DFT results

monazite-(Nd) (NdPO4) / r²SCAN0 / isotropic shear modulus: 65.7 GPa / isotropic Young's modulus: 169 GPa / orientation-averaged Poisson's ratio: 0.286 / elastic constant C11: 284 GPa / elastic constant C12: 74.9 GPa / elastic constant C13: 78.7 GPa [measured: shear modulus = 63 GPa (polycrystal), Young's modulus = 157 GPa (polycrystal)]